Calculated properties

Within HSE12s, Fe5CoNi4 (P4/mmm) is found to have a net spin moment of 2.17 μB per atom.
Within DFT (LDA), the (110) surface of CoNiCu3Al5 (P4mm) (8.2 Å film) is found to have a net spin moment of 0.00 μB per atom.
Within DFT-HSE06, the (100) surface of YMn2GeSi (I4mm) (3.9 Å film) is found to have a net spin moment of 1.60 μB per atom.
The (001) surface of Ti4VN4 (I4/m) (6.3 Å film) was studied in PBEsol+SOC, where its net spin moment equals 0.09 μB per atom.
Tl2CrF6 (P-3m1) was studied in r2SCAN+rVV10, where its net spin moment equals 0.22 μB per atom.
Within PBEsol+U, the (110) surface of Sc2CrF8 (C2/m) (10.2 Å film) is found to have a net spin moment of 0.36 μB per atom.
PdNi3 (R-3m) was studied in DFT-r2SCAN, where its net spin moment equals 0.64 μB per atom. Experimentally, Ni0.75Pd0.25 (alloy, Fm-3m) has a saturation moment per atom of 0.59 μB.
Within DFT-r2SCAN, the (11-20) surface of IrCo3Ni (R3m) (7.7 Å film) is found to have a net spin moment of 1.39 μB per atom.